| Compound | Symmetry | Theory | Volume [Å³/atom] | experiment |
|---|---|---|---|---|
| Ge2 N2 O1 | Cmc21, orthorhombic | DFT-PBEsol | 14.0 | volume = 13.68 Å³/atom (diffraction) |